DFT results

compound  space group  system  method  remark  result  lab value
In4TeSeS2  No. 156  -  optB88-vdW  doubtful: the gap is so narrow that the bands may be crossed or inverted  calculated bandgap 0.0 eV  -
Al4TeSe2S  No. 156  -  DFT-LDA  -  ΔEf -0.6 eV/atom  -
MnZnOTe  No. 156  (0001)-plane biaxial strain: +1%  GGA-PBE  -  magnetic moment per atom 1.3 μB per atom  -
SnHfO3  Pm-3m  -  HSE06@PBE  -  calculated bandgap 2.8 eV  -
ordered Cr2S1.5Se1.5  No. 146  under uniaxial strain of +0.8% in the [0001] direction  r²SCAN  -  average volume per atom 19 Å3/atom  -
silicon carbide  No. 25  (100)-plane biaxial strain: +4.5%  GFN1-xTB (tight binding)  doubtful: it relaxed to a cell whose proportions differ from the given one's by over 8%  average volume per atom 12 Å3/atom  unstrained SiC (R3m): volume 10.36 Å³/atom (diffraction)
K2TaNbO6  Fm-3m  -  r²SCAN  doubtful: two programs disagree under PBEsol  wavenumber of the lowest-lying optical phonon at the Brillouin zone centre (negative if imaginary) -139.0 cm^-1  -
MnZn4S5  P3m1  +3% shear strain between [0001] and [1-100]  MACE-MPA-0 (machine-learned potential)  -  energy difference ΔE with respect to the unstrained lattice 1.151 meV/atom; σ_shear 0.605 GPa  -
ZrSSe  No. 164  -  r2SCAN+rVV10  -  calculated bandgap 0.3 eV  band gap 1.46 eV (single crystal, n-type, approximate)
PbAl2ZrO6  No. 123  at the lattice parameters of BaAl2ZrO6  r²SCAN  -  average distance from each atom to its closest neighbor 2.002 Å; avg. NN distance at the Pb site (12 neighbors) 2.776 Å  -
γ-InSe  R3m  +3% uniaxial strain along [0001]  PBE+D3(BJ)  -  average volume per atom 30 Å3/atom  -
SrAsFeCrO6  R3  -  PET-OMat-S (machine-learned potential)  -  wavenumber of the lowest-lying optical phonon at the Brillouin zone centre (negative if imaginary) -38.48 cm^-1  -
NbCrN2  No. 123  -  GGA-PBEsol  -  density 7.432 g/cm^3; average distance from each atom to its closest neighbor 2.113 Å; unit cell dimension a 3.024 Å; c 4.225 Å; avg. NN distance at the Cr site (6 neighbors) 2.130 Å  -
Au2PdNiSi4  Pm  -  MACE-MPA-0 (machine-learned potential)  -  wavenumber of the lowest-lying optical phonon at the Brillouin zone centre (negative if imaginary) 29.57 cm^-1  -
MnCoNi6  No. 123  -  DFT-LDA  -  density of states N(E) averaged over approximately EF ± 0.2 eV 1.496 states/eV per atom; DOS spin polarization near EF -45.78 %; highest spin magnetic moment among all atomic sites 2.927 μB  -
Mn3SnO  P-4m2  -  optB88-vdW  -  ΔEf -0.4 eV/atom  -
BiSbTe3  -  nanosheet  HSE  -  E_vac − E_CBM 4.4 eV  -
BST50  No. 6  (100) in-plane biaxial strain of +2.4%, no out-of-plane cell relaxation  GGA-PBE  -  hole conductivity effective mass (directional harmonic mean) 1.281 m0  -
GaAlP2  P3m1  at 1 GPa  GGA-PBEsol  -  unit cell dimension a 3.830 Å; c 6.305 Å; density 3.290 g/cm^3; average distance from each atom to its closest neighbor 2.349 Å; shortest P–neighbor distance in the first coordination shell 2.348 Å; d_max from P to its first coordination shell 2.365 Å  -
GeHf2C2Sn  No. 44  -  GGA-PBEsol  -  average volume per atom 19 Å3/atom  -
TiWIr2  No. 123  -  MACE-MPA-0 (machine-learned potential)  -  modulus of rigidity (Hill average) 98.71 GPa; aggregate Young's modulus Y (VRH) 262.1 GPa; C11 489.0 GPa; C12 127.3 GPa; C13 171.1 GPa; C33 373.0 GPa  -
triclinic nickel metavanadate  -  under uniaxial strain of +2% in the [001] direction  GGA-PBEsol  -  d_max from V to its first coordination shell 2.001 Å; average lateral strain -0.522 %  -
Ca5ZnO6  No. 187  (0001)-plane biaxial strain: -1.5%  rigid-ion Morse (force field)  -  energy difference ΔE with respect to the unstrained lattice 4.959 meV/atom; average in-plane normal stress (+ tensile, − compressive) -3.466 GPa  -
K5NaSe3  P-62m  -  GGA-PBEsol  -  ΔEf -0.9 eV/atom  -
TiSnS4  No. 156  -  PBE+D3(BJ)  doubtful  hole conductivity effective mass (directional harmonic mean) 0.760 m0  -
B1 tantalum monocarbide  -  -  AM05  -  average volume per atom 11 Å3/atom  volume 11.04 Å³/atom (diffraction)
CoAg  No. 166  pressure: 9 GPa  GGA-PBEsol  -  Fermi-level density of states 1.102 states/eV per atom; average vF 3.435 10⁵ m/s; DOS spin polarization near EF -74.42 %; highest spin magnetic moment among all atomic sites 1.784 μB  -
hafnium monosilicide  No. 62  at the lattice parameters of TiSi  GGA-PBEsol  -  density of states N(E) averaged over approximately EF ± 0.4 eV 0.225 states/eV per atom  -
CuBiH4  No. 166  -  r²SCAN  -  density of states N(E) averaged over approximately EF ± 0.2 eV 0.237 states/eV per atom  -
Ta3Co8Al  No. 12  pressure: 1.5 GPa  GGA-PBE  -  unit cell dimension a 8.791 Å; lattice parameter b 5.332 Å; c 6.776 Å; density 11.78 g/cm^3; average distance from each atom to its closest neighbor 2.476 Å; shortest Ta–neighbor distance in the first coordination shell 2.511 Å  -
VWC  No. 156  -  GGA-PBE  -  ΔEf -0.3 eV/atom  -
Mg3Ru2  No. 213  (001) in-plane biaxial strain of +1%, no out-of-plane cell relaxation  PET-OMAD-S (machine-learned potential)  -  energy difference ΔE with respect to the unstrained lattice 2.560 meV/atom; average in-plane normal stress (+ tensile, − compressive) 2.483 GPa  -